## NiCuAl2 (P4/mmm, no. 123)
r2SCAN results
elastic constant C13: 131.8 GPa
elastic constant C33: 196.2 GPa
elastic constant C44: 125.4 GPa
Poisson's ratio (Hill average): 0.289
longitudinal speed of sound in a polycrystal: 6.576 km/s
transverse speed of sound in a polycrystal: 3.581 km/s

## InAlN2 (R3m, no. 160)
PBEsol results
elastic constant C13: 88.64 GPa
elastic constant C33: 345.1 GPa
elastic constant C44: 61.21 GPa
Poisson's ratio (Hill average): 0.299
Vickers hardness (empirical estimate): 11.33 GPa
longitudinal speed of sound in a polycrystal: 6.921 km/s

## Zn2STe (P-4m2, no. 115), (001)-plane biaxial strain: +1.2%
PBEsol results
elastic constant C13: 48.17 GPa
elastic constant C33: 78.10 GPa
elastic constant C44: 36.35 GPa
energy relative to the unstrained cell: 1.297 meV/atom
mean in-plane stress, positive in tension: 0.918 GPa
Poisson's ratio (Hill average): 0.299

## hcp Hf
PBE results
elastic constant C13: 68.65 GPa
elastic constant C33: 195.2 GPa
elastic constant C44: 54.61 GPa
Poisson's ratio (Hill average): 0.278
longitudinal speed of sound in a polycrystal: 3.731 km/s
transverse speed of sound in a polycrystal: 2.070 km/s
experiment: C13 66.1 GPa (hcp, single crystal, 298 K, contains 4.1 mass% Zr), C33 197 GPa (hexagonal, single crystal, 298 K), C44 55.7 GPa (single crystal, 300 K), Poisson's ratio 0.29 (298 K), longitudinal speed of sound 3840 m/s (polycrystal), transverse speed of sound 2000 m/s, or 2 km/s (hcp)

## HfRhCoAl (P4mm)
PBEsol results
elastic constant C13: 148.2 GPa
elastic constant C33: 305.7 GPa
elastic constant C44: 76.42 GPa
Drude plasma energy (mean over directions): 3.864 eV
Drude plasma energy (in the basal plane): 4.411 eV
resistivity times mean free path, ρλ (mean over directions): 13.66 10⁻¹⁶ Ω m²

## YGaN2 (P3m1, no. 156), (0001)-plane biaxial strain: -2%
PBEsol results
elastic constant C13: 110.2 GPa
elastic constant C33: 217.4 GPa
elastic constant C44: 17.43 GPa
energy relative to the unstrained cell: 6.405 meV/atom
mean in-plane stress, positive in tension: -3.426 GPa
Poisson's ratio (Hill average): 0.389

## Os (P63/mmc)
PBEsol results
elastic constant C13: 248.8 GPa
elastic constant C33: 900.7 GPa
elastic constant C44: 273.9 GPa
Poisson's ratio (Hill average): 0.239
longitudinal speed of sound in a polycrystal: 6.005 km/s
transverse speed of sound in a polycrystal: 3.518 km/s
experiment: C13 217.8 GPa (single crystal, 300 K), C33 819.9 GPa (single crystal, 300 K), C44 259.2 GPa (single crystal, 300 K), Poisson's ratio 0.24 (293 K), longitudinal speed of sound 5.75 km/s (polycrystal, 293 K), transverse speed of sound 3340 m/s (hcp)

## AgScS2 (R-3m, no. 166)
PBEsol results
elastic constant C13: 66.98 GPa
elastic constant C33: 101.2 GPa
elastic constant C44: 2.04 GPa
Poisson's ratio (Hill average): 0.427

## MgCdBeS3 (P3m1, no. 156)
PBEsol results
elastic constant C13: 47.63 GPa
elastic constant C33: 143.2 GPa
elastic constant C44: 13.75 GPa
Poisson's ratio (Hill average): 0.364
longitudinal speed of sound in a polycrystal: 5.277 km/s
transverse speed of sound in a polycrystal: 2.438 km/s

## Si-II
PBEsol results
elastic constant C13: 71.47 GPa
elastic constant C33: 191.9 GPa
elastic constant C44: 60.33 GPa
Poisson's ratio (Hill average): 0.297
longitudinal speed of sound in a polycrystal: 7.795 km/s
transverse speed of sound in a polycrystal: 4.188 km/s
experiment: Si (Fd-3m): transverse speed of sound 5.41 km/s; Si (diamond structure, Fd-3m): longitudinal speed of sound 8433 m/s; Si (diamond, Fd-3m): Poisson's ratio 0.27 (single crystal, 300 K)

## BaAlSiH (P3m1, no. 156)
PBEsol results
elastic constant C13: 27.55 GPa
elastic constant C33: 63.89 GPa
elastic constant C44: 44.81 GPa
Poisson's ratio (Hill average): 0.192
longitudinal speed of sound in a polycrystal: 5.242 km/s
transverse speed of sound in a polycrystal: 3.236 km/s

## TiTaCN (P4/mmm, no. 123)
r2SCAN results
elastic constant C13: 136.8 GPa
elastic constant C33: 698.3 GPa
elastic constant C44: 180.8 GPa
Drude plasma energy (mean over directions): 7.698 eV
Drude plasma energy (in the basal plane): 7.758 eV
Drude plasma energy (along c): 7.578 eV

## Mo2AsP (P-6m2)
r2SCAN results
elastic constant C13: 150.5 GPa
elastic constant C33: 457.5 GPa
elastic constant C44: 165.7 GPa
Drude plasma energy (mean over directions): 5.249 eV
Drude plasma energy (in the basal plane): 4.883 eV
Drude plasma energy (along c): 5.914 eV

## tetragonal TiH2
PBE results
elastic constant C13: 116.2 GPa
elastic constant C33: 163.9 GPa
elastic constant C44: 16.54 GPa
Drude plasma energy (mean over directions): 3.103 eV
Drude plasma energy (in the basal plane): 3.019 eV
Drude plasma energy (along c): 3.262 eV

## ZrNbCN (P3m1)
PBEsol results
elastic constant C13: 147.9 GPa
elastic constant C33: 572.5 GPa
elastic constant C44: 125.1 GPa
Drude plasma energy (mean over directions): 3.644 eV
Drude plasma energy (in the basal plane): 3.047 eV
Drude plasma energy (along c): 4.612 eV

## BeZnS2 (P3m1, no. 156)
PBEsol results
elastic constant C13: 45.80 GPa
elastic constant C33: 190.8 GPa
elastic constant C44: 37.86 GPa
Poisson's ratio (Hill average): 0.278
longitudinal speed of sound in a polycrystal: 6.475 km/s
transverse speed of sound in a polycrystal: 3.589 km/s

## Al2PAs (P-4m2, no. 115)
PBEsol results
elastic constant C13: 59.98 GPa
elastic constant C33: 117.6 GPa
elastic constant C44: 55.25 GPa
Poisson's ratio (Hill average): 0.272
Vickers hardness (empirical estimate): 6.454 GPa
longitudinal speed of sound in a polycrystal: 6.666 km/s

## ZrVC2 (P4/mmm)
PBEsol results
elastic constant C13: 108.2 GPa
elastic constant C33: 577.0 GPa
elastic constant C44: 164.2 GPa
Drude plasma energy (mean over directions): 4.654 eV
Drude plasma energy (in the basal plane): 4.184 eV
Drude plasma energy (along c): 5.474 eV

## Mg2PI (R-3m, no. 166)
PBEsol results
elastic constant C13: 20.96 GPa
elastic constant C33: 79.90 GPa
elastic constant C44: 16.10 GPa
Poisson's ratio (Hill average): 0.266
longitudinal speed of sound in a polycrystal: 4.747 km/s
transverse speed of sound in a polycrystal: 2.680 km/s

## MgZnSe2 (P3m1, no. 156)
PBEsol results
elastic constant C13: 36.73 GPa
elastic constant C33: 96.26 GPa
elastic constant C44: 15.38 GPa
Poisson's ratio (Hill average): 0.344
longitudinal speed of sound in a polycrystal: 4.359 km/s
transverse speed of sound in a polycrystal: 2.128 km/s

## HfMoN2 (P-6m2, no. 187)
r2SCAN results
elastic constant C13: 221.8 GPa
elastic constant C33: 451.9 GPa
elastic constant C44: 136.0 GPa
Drude plasma energy (mean over directions): 3.594 eV
Drude plasma energy (in the basal plane): 3.817 eV
Drude plasma energy (along c): 3.100 eV

## MgZnO2 (P4/mmm), +2.4% biaxial strain in the (001) plane
PBEsol results
elastic constant C13: 120.2 GPa
elastic constant C33: 314.5 GPa
elastic constant C44: 112.1 GPa
energy relative to the unstrained cell: 8.067 meV/atom
mean in-plane stress, positive in tension: 6.016 GPa
Poisson's ratio (Hill average): 0.260

## Mo2RhPt (P4mm, no. 99)
r2SCAN results
elastic constant C13: 207.6 GPa
elastic constant C33: 405.2 GPa
elastic constant C44: 91.51 GPa
Drude plasma energy (mean over directions): 5.878 eV
Drude plasma energy (in the basal plane): 6.523 eV
Drude plasma energy (along c): 4.309 eV

## Cd2BeSe3 (I-4m2, no. 119)
LDA results
elastic constant C13: 56.68 GPa
elastic constant C33: 95.15 GPa
elastic constant C44: 29.00 GPa
Poisson's ratio (Hill average): 0.343
longitudinal speed of sound in a polycrystal: 4.116 km/s
transverse speed of sound in a polycrystal: 2.011 km/s

## InAlP2 (P3m1, no. 156), (0001)-plane biaxial strain: +1.6%
PBEsol results
elastic constant C13: 35.56 GPa
elastic constant C33: 141.7 GPa
elastic constant C44: 30.81 GPa
energy relative to the unstrained cell: 5.689 meV/atom
mean in-plane stress, positive in tension: 2.449 GPa
Poisson's ratio (Hill average): 0.272

## wurtzite BeO (P63mc)
PBEsol results
elastic constant C13: 91.17 GPa
elastic constant C33: 479.9 GPa
elastic constant C44: 138.6 GPa
Poisson's ratio (Hill average): 0.214
longitudinal speed of sound in a polycrystal: 11.86 km/s
transverse speed of sound in a polycrystal: 7.159 km/s
experiment: C13 88 GPa (bromellite), C33 491.6 GPa (single crystal, 300 K), C44 152 GPa (wurtzite (bromellite), measured values adjusted to 0 K), Poisson's ratio 0.252 (ceramic, 99.5% pure, density 2.86 g/cm3, acoustic microscopy pulse echo), longitudinal speed of sound 12.391 km/s (wurtzite, 298 K, Hill average from single-crystal constants, ultrasonic pulse), transverse speed of sound 7.411 km/s (wurtzite, 298 K, Hill average from single-crystal constants, ultrasonic pulse)

## BeHgZnTe3 (P3m1)
PBEsol results
elastic constant C13: 31.53 GPa
elastic constant C33: 99.53 GPa
elastic constant C44: 19.68 GPa
Poisson's ratio (Hill average): 0.306
longitudinal speed of sound in a polycrystal: 3.470 km/s
transverse speed of sound in a polycrystal: 1.834 km/s

## VNbCB (R3m, no. 160)
PBEsol results
elastic constant C13: 185.1 GPa
elastic constant C33: 448.1 GPa
elastic constant C44: 209.3 GPa
Drude plasma energy (mean over directions): 4.253 eV
Drude plasma energy (in the basal plane): 4.245 eV
Drude plasma energy (along c): 4.270 eV

## NbMo2 (P-3m1, no. 164)
PBEsol results
elastic constant C13: 193.9 GPa
elastic constant C33: 339.3 GPa
elastic constant C44: 124.6 GPa
Drude plasma energy (mean over directions): 8.147 eV
Drude plasma energy (in the basal plane): 8.088 eV
Drude plasma energy (along c): 8.265 eV

## wurtzite BP
PBEsol results
elastic constant C13: 28.29 GPa
elastic constant C33: 464.4 GPa
elastic constant C44: 133.7 GPa
Poisson's ratio (Hill average): 0.135
Vickers hardness (empirical estimate): 24.72 GPa
longitudinal speed of sound in a polycrystal: 11.37 km/s
experiment: BP (F-43m): Poisson's ratio 0.19, Knoop hardness 3200 kgf/mm² (100 g load)

## TaAgCuAl (P4mm)
PBEsol results
elastic constant C13: 125.4 GPa
elastic constant C33: 190.6 GPa
elastic constant C44: 105.4 GPa
Drude plasma energy (mean over directions): 4.816 eV
Drude plasma energy (in the basal plane): 5.208 eV
Drude plasma energy (along c): 3.915 eV

## corundum-type In2S3
PBEsol results
elastic constant C13: 53.74 GPa
elastic constant C33: 111.3 GPa
elastic constant C44: 19.94 GPa
Poisson's ratio (Hill average): 0.359
longitudinal speed of sound in a polycrystal: 4.791 km/s
transverse speed of sound in a polycrystal: 2.246 km/s